We ran PBE on orthorhombic Lu1 O4 Ta1 (Cmmm) and found that its volume is 13 A^3/atom. As measured, Lu1 O4 Ta1 (P2/c) has a volume of 11.92 Å³/atom (diffraction). We ran PBEsol on h-WO$_3$ (P6/mmm) (+1% uniaxial strain along [1-100]) and found that its mean transverse strain ε$_{trans}$ is -0.132 %. We ran r2SCAN on MnO2 (Fd-3m) and found that its magnetization M is 1.0 Bohr magnetons per atom. We ran LDA on monoclinic Cl3 Si1 (C2/m) (+6.75% shear strain between [010] and [100]) and found that its lowest q = 0 optical phonon frequency ν$_{opt}$ (minus sign if imaginary) is 33.26 1/cm. We ran r2SCAN+rVV10 on tetragonal O6 Pb2 Sn1 Zr1 (P4/mmm) (remark: doubtful) and found that its direction-averaged hole mass m$_h$ (harmonic mean) is 1.596 m_0. When trigonal Ag2 Co1 Cu5 (P3m1) (-1.5% uniaxial strain along [1-100]) is calculated with WC, the volume is 13 A^3/atom. We ran mBJ on K3LiGe4 (Pnma) and found that its direction-averaged hole mass m$_h$ (harmonic mean) is 1.559 m_0. We ran PET-OMat-S (machine-learned potential) on cubic Ac2 Hg1 Zn1 (Fm-3m) (remark: without LO-TO splitting) and found that its top zone-centre optical mode is 81 1/cm.